formula & symmetry & system & theory & remark & result & experiment \\
\hline
Zn5Se3Te2 & R3m & (11-20) surface, 8.2 Å film & r²SCAN & - & conduction band minimum below the vacuum level 3.45 eV & - \\
TeO3 & C2/m & sheet, 1 layer & N12-SX & - & conduction band minimum below the vacuum level 5.93 eV & - \\
Ga7N3As4 & R3 & - & r²SCAN & - & formation energy per atom -0.34 eV/atom & - \\
monoclinic Sn4PtS3Se7 & Cm & - & r2SCAN+rVV10 & - & unit-cell parameter a 13.82 angstrom; lattice parameter b 3.756 angstrom; cell length c 14.22 angstrom; mass density 5.946 g/cm^3; average distance from each atom to its closest neighbor 2.579 angstrom; conventional unit cell angle β 93.43 degrees & - \\
(10-10)-oriented D019 Ti3In surface & - & film thickness 5.1 Å & r²SCAN & - & electronic density of states near the Fermi level (within about 0.2 eV) 1.067 states/eV per atom & - \\
(11-20)-oriented hexagonal IrB surface & P-6m2 & film thickness 4.5 Å & optB86b-vdW & doubtful: it includes the strain energy of another functional's geometry & surface energy 2.71 J m⁻² & - \\
(110)-oriented tetragonal Co2ZnGe surface & P4/mmm & film thickness 4.0 Å & v2-sregTM & - & computed energy gap 0.00 eV & - \\
(100)-oriented orthorhombic InGaAl3P5 surface & Imm2 & film thickness 3.9 Å & HSE & - & VBM depth below vacuum 6.09 eV & - \\
rhombohedral Co2PdNi2 & R-3m & - & PBEsol+DMFT & - & maximum long-time d-shell magnetic moment in the paramagnetic phase 1.074 Bohr magnetons; instantaneous d-shell moment (maximum over sites) 1.722 Bohr magnetons; quasiparticle mass enhancement 2.625 & - \\
Mg9GaSn2 & P4/mmm & In substituting for Sn, 1 in 8 & PET-MAD-S 1.6 (machine-learned potential) & - & substitution energy 0.14 eV & - \\
orthorhombic BaV2O6 & C222 & P_O defect (site 1 of 5), substitution level 1/18 & DD-RSH-CAM & doubtful & computed largest spacing between adjacent energy levels near the Fermi level 2.747 eV & - \\
hexagonal Mg14ZnGa & P-6m2 & neutral H_i defect, pure-element reservoirs, 48-atom supercell & r²SCAN & - & ΔEf 0.23 eV & - \\
cubic CrMnRuSb & F-43m & neutral V_Cr defect, supercell size: 32 atoms & GGA-PBEsol & doubtful & electronic density of states near the Fermi level (within about 0.4 eV) 0.438 states/eV per atom; spin polarisation near the Fermi level 73.47 %; net magnetic moment of the simulation cell (spin only) 16.09 Bohr magnetons; highest spin moment of any atom 3.396 Bohr magnetons & - \\
orthorhombic CaZrO3 & Pnma & - & HSE06+BSE & - & optical reflectance for 589 nm light 13.43 %; 589 nm refractive index 2.157 & refractive index 2.05 (orthorhombic perovskite, at 589 nm, least principal value) \\
(001)-oriented monoclinic TiNbSi4 surface & C2/m & film thickness 7.2 Å & r²SCAN & - & surface energy 1.65 J m⁻² & - \\
CaTa4O11 & P6322 & Hf substituting for Ta (site 2 of 2), 1 in 8 & r²SCAN & - & computed largest spacing between adjacent energy levels near the Fermi level 3.303 eV; computed ε(lowest unoccupied) − ε(highest occupied) 0.547 eV & undoped CaTa4O11 (P6322): band gap 4.4 eV (powder) \\
orthorhombic PbSn2S2Se & Cmc2_1 & - & PET-MAD-S 1.6 (machine-learned potential) & without LO-TO splitting & maximum zone-center phonon frequency (no LO-TO splitting) 215 cm^-1 & - \\
Hf2NbGe & P4/mmm & - & GGA-PBEsol & - & cell volume per atom 18.4 Å³ per atom & - \\
monoclinic In3NAsSb & Cm & - & PET-OMAD-S (machine-learned potential) & - & cell volume per atom 25.4 Å³ per atom & - \\
thortveitite-type Mg2P2O7 & - & - & GGA-PBEsol & - & cell volume per atom 10.7 Å³ per atom & volume 10.69 Å³/atom (diffraction) \\
rhombohedral Sc3RhPt3 & R-3 & Pd_Rh defect (14-fold site), substitution level 1/4 & HSE & - & electronic density of states near the Fermi level (within about 0.4 eV) 0.383 states/eV per atom & - \\
monoclinic CoRhAs2 & P2_1/m & - & WC & doubtful: it includes the strain energy of another functional's geometry & formation energy per atom -0.40 eV/atom & - \\
orthorhombic Ag3NbSe2Te2 & Cmm2 & - & HISS & - & computed largest spacing between adjacent energy levels near the Fermi level 1.938 eV; computed ε(lowest unoccupied) − ε(highest occupied) 1.938 eV & - \\
tetragonal ZrTiCoPd & P4mm & - & LDA & - & electronic density of states near the Fermi level (within about 0.2 eV) 0.874 states/eV per atom; average electron speed at the Fermi level 2.892 10⁵ m/s & - \\
tetragonal CdHg2ZnS4 & I-42m & P_S defect, substitution level 1/16 & r2SCAN+D3(BJ)-ATM & - & computed largest spacing between adjacent energy levels near the Fermi level 0.686 eV; computed ε(lowest unoccupied) − ε(highest occupied) 0.000 eV & - \\
Li & - & thin (0001)-oriented layer, ~15 Å thick, outermost Li replaced by Ag & r2SCAN+SOC & - & electronic density of states near the Fermi level (within about 0.2 eV) 0.356 states/eV per atom & - \\
(100)-oriented orthorhombic K2PdS2 surface & Pbam & film thickness 13.6 Å & HSE & - & surface energy 0.53 J m⁻² & - \\
K2Ni3S4 & Fddd & - & r²SCAN & - & computed energy gap 0.95 eV & - \\
monoclinic MoAl4 & Cm & Ga_Al defect (site 6 of 7), substitution level 1/24 & GAM & doubtful: this method may have relaxed the cell to another structure than the given one & substitution energy -0.22 eV & - \\
(100)-oriented monoclinic PtAu3In2 surface & C2/m & film thickness 19.0 Å & LDA & - & computed energy gap 0.00 eV & - \\
cubic BaInBi4 & F-43m & - & GGA-PBEsol & - & bulk modulus B0 42 GPa & - \\
rhombohedral SrBi2TiO6 & R3 & - & SevenNet-l3i5 (machine-learned potential) & - & formation energy per atom -2.09 eV/atom & - \\